DFT results

Calculations on rhombohedral F3 K1 Pd1 (R3̄c, no. 167) with r²SCAN yield a largest atomic moment of 1.24 μB, a magnetisation of 0.00 T and a lead of parallel spins over the best other order of -397 meV per magnetic atom. Calculations on wurtzite ZnS with r²SCAN yield a net moment of 0.00 μB per atom. Calculations on cubic ordered Mg₀.₇₅Zn₀.₂₅O (Pm3̄m, no. 221) (density: 18, kelvin: 300, masses: electron 0.3 hole 6.54) with py-sc-fermi yield a log10 of the free holes per cm³ at 300 K of 12.7. With r²SCAN, we obtain for zincblende GaP a density of 4.13 g/cm³, an energy above competing phases of -459 meV/atom and a cohesive energy of 3.64 eV/atom. In the lab, it shows a density of 4.138 g/cm³ (zinc blende) and a cohesive energy of 168.8 kcal/mol, or 3.6599 eV per atom (sphalerite, heat of atomization from formation and evaporation heats). With r²SCAN, we obtain for CaLaNiFeO6 (Pc) an energy of formation of -2.39 eV per atom. With r²SCAN, we obtain for hexagonal Bi1 Pb1 (P6̄m2, no. 187) an energy of formation of 0.09 eV per atom. With r²SCAN, we obtain for rhombohedral Cs1 I3 Si1 (R3m, no. 160) a volume of 43.4 Å³ per atom. Calculations on cubic SrNbO₃ (wavelength: 1064, mass: 1.27) with PBEsol bands without spin yield a free electrons' plasma energy from the bands of 4.27 eV, a plasma edge from the bands of 1.94 eV, a ε1 at 1064 nm from the bands of -9.2 and a ε2 at 1064 nm from the bands of 1.2. With r²SCAN, we obtain for MgZn2O3 (R3m) a volume of 11.8 Å³ per atom. Calculations on wurtzite ZnO with HSE yield a band gap by HSE06 of 2.53 eV. In experiments on it, the band gap is 3.25 eV (direct). With r²SCAN, we obtain for 3C-AlN a volume of 10.4 Å³ per atom. Experiment gives AlN (P63mc) a volume of 10.43 Å³/atom (diffraction). Calculations on cubic Pb (Fm3̄m, no. 225) (mu star: 0.09) with linear response in PBEsol with spin-orbit coupling yield an electron-phonon coupling λ with spin-orbit coupling of 1.57.